When demicheleite-(Cl) (BiSCl) is calculated with BLYP (remark: it relaxed far from the starting structure), the lattice constant a is 8.066 angstrom, the b-axis lattice constant is 4.114 angstrom and the c lattice constant is 13.281 angstrom. Measurements on it find a = 7.751, b = 3.995, c = 9.992 Å (diffraction, on the paper's own axes). We ran r2SCANh on alpha-CaB4O7 and found that its lattice constant a is 7.794 angstrom, its b-axis lattice constant is 9.864 angstrom, its c lattice constant is 14.367 angstrom and its unit-cell angle β is 121.40 deg. When CTGS (Ca3Ga3TaSi2O14) is calculated with HSE06+D3, the lattice constant a is 8.039 angstrom and the c lattice constant is 4.951 angstrom. Measurements on Ca3Ga3TaSi2O14 (P321) find a = 8.098, c = 4.977 Å (single crystal, 100 K, single-crystal X-ray diffraction). When Sc5Sn3 (space group P6_3/mcm) is calculated with HSE06+D3, the lattice constant a is 8.280 angstrom and the c lattice constant is 5.944 angstrom. Measurements on it find a = 8.35, c = 6.055 Å (diffraction).